| Compound | Symmetry | System | Theory | Remark | Result | measured |
|---|---|---|---|---|---|---|
| Cu2HgSiS4 | I-42m, #121 | at 6 GPa | PBEsol | - | electron effective mass 0.16 m0 | - |
| Co2Ag2Cu3 | I4mm, #107 | - | EAM (force field) | - | C44 63.51 GPa; VRH Poisson's ratio 0.360; longitudinal sound speed in the polycrystalline material 4.432 km/s; speed of sound (shear waves, polycrystal) 2.074 km/s; Debye temperature (elastic) 292.3 K | - |
| C10H10F6IN2P | C2/m, #12 | - | LDA | doubtful: it includes the strain energy of another functional's geometry | formation enthalpy -0.78 eV atom⁻¹ | - |
| Pt8Sn | I4/mmm, #139 | - | SG4 | - | DOS near EF (about ±0.2 eV) 0.978 states/eV per atom | - |
| ScGe2BiTe5 | P3m1, #156 | -1% biaxial strain in the (0001) plane | HSE06 | - | calculated smallest direct gap 1.005 eV | - |
| Hg6Se4TeS | C222 | - | Stillinger-Weber (force field) | without LO-TO splitting | maximum zone-center phonon frequency (no LO-TO splitting) 327 1/cm | - |
| Li2NiIn | F-43m, #216 | - | vdW-DF-cx | - | atomic volume 14.9 A^3/atom | - |
| ZrTa3Sn2 | Fmm2 | - | PBEsol | - | calculated energy band gap 0.00 eV | - |
| In6AsSb5 | Pmmm, #47 | - | v2-sregTM | - | reflectance R at λ = 589 nm 78.04 %; real refractive index (589 nm) 2.650; imaginary part of the refractive index at 589 nm 5.912; real refractive index (193 nm) 0.309; imaginary part of the refractive index at 193 nm 2.148 | - |
| Al5PSb4 | I-4, #82 | at 3 GPa | LDA | - | calculated energy band gap 1.10 eV | - |
| Sc2Rh4ZnAl | P4/mmm, #123 | - | r²SCAN | - | atomic volume 14.8 A^3/atom | - |
| RbBrF | I4/mmm, #139 | - | M06-2X | - | calculated smallest direct gap 6.517 eV | - |
| Np2Te5 | P4_2/nmc, #137 | +1.5% uniaxial strain along [110] | r²SCAN | - | atomic volume 30.1 A^3/atom | - |
| L12 TiPt3 | Pm-3m | +0.5% uniaxial strain along [001] | PET-OMAD-S (machine-learned potential) | - | atomic volume 14.8 A^3/atom | unstrained TiPt3 (Pm-3m): volume 14.80 Å³/atom (diffraction) |
| Cs2SrCdSb2 | P-4m2 | - | AK13 | - | electron effective mass 0.37 m0 | - |
| Hg3Cd5S7Se | P3m1, #156 | - | r²SCAN | - | electron effective mass 0.08 m0 | - |
| Hf2CN | P4/mmm | - | r²SCAN | - | atomic volume 11.9 A^3/atom | - |
| C6Al2Cl10N2S4 | P-1, #2 | at 1.5 GPa | r2SCAN+D3(BJ) | doubtful | electron effective mass 1.88 m0 | - |
| L12 Fe3Ga | - | - | r²SCAN | - | atomic volume 12.2 A^3/atom | volume 12.45 Å³/atom (diffraction) |
| Ca2Ni3Ga | R-3m, #166 | - | r²SCAN | - | density 5.614 g/cc; mean distance to the closest neighbouring atom 2.660 Å; a 5.260 Å; lattice parameter c 12.07 Å; Ni-site bond length averaged over the 12 nearest neighbours 2.797 Å | - |
| CuZnGa2 | Cmcm, #63 | - | r²SCAN | - | a 3.821 Å; cell length b 8.622 Å; lattice parameter c 7.433 Å; density 7.280 g/cc; mean distance to the closest neighbouring atom 2.483 Å | - |
| C14H12N2O4 | P-1, #2 | at 6 GPa | r2SCAN+D3(BJ) | without LO-TO splitting | maximum zone-center phonon frequency (no LO-TO splitting) 3293 1/cm | - |
| SnZnHf2O6 | R3, #146 | - | TM | - | calculated energy band gap 2.71 eV | - |
| NaBrF6 | R-3m, #166 | - | r²SCAN | - | electron effective mass 2.62 m0 | - |
| MoCu5 | Cmmm, #65 | on the lattice of MoIr5 | r²SCAN | - | mean distance to the closest neighbouring atom 2.720 Å; Cu-site bond length averaged over the 12 nearest neighbours 2.736 Å | - |
| Fe2TeSe6 | P4_2/mnm, #136 | - | PBEsol | - | formation enthalpy -0.02 eV atom⁻¹ | - |
| FeCoIn | I4mm, #107 | - | LDA | - | C12 126.8 GPa; C13 149.9 GPa; C33 188.6 GPa; C44 97.66 GPa; largest local magnetic moment (spin contribution) 2.343 μ_B; magnetocrystalline anisotropy energy E_MCA (positive favors an easy axis) -0.042 meV/atom | - |
| N | P63/mmc | - | LDA | doubtful | electron effective mass 1.54 m0 | - |
| Cu3AsCl3 | Pm, #6 | - | PBEsol | - | DOS near EF (about ±0.2 eV) 0.108 states/eV per atom; Hill shear modulus 14.42 GPa; modulus of elasticity (Hill average) 37.63 GPa; VRH Poisson's ratio 0.304; longitudinal sound speed in the polycrystalline material 3.464 km/s; speed of sound (shear waves, polycrystal) 1.837 km/s | - |
| HfTa3V4 | P4/mmm, #123 | - | PET-OMat-S (machine-learned potential) | - | formation enthalpy 0.08 eV atom⁻¹ | - |
| KInO2 | R-3m, #166 | - | MACE-MPA-0 (machine-learned potential) | - | formation enthalpy -1.44 eV atom⁻¹ | - |
| FePt3Pd12 | P4/mmm, #123 | - | EAM (force field) | - | lowest optical phonon frequency at Γ (imaginary shown as negative) 50.09 1/cm | - |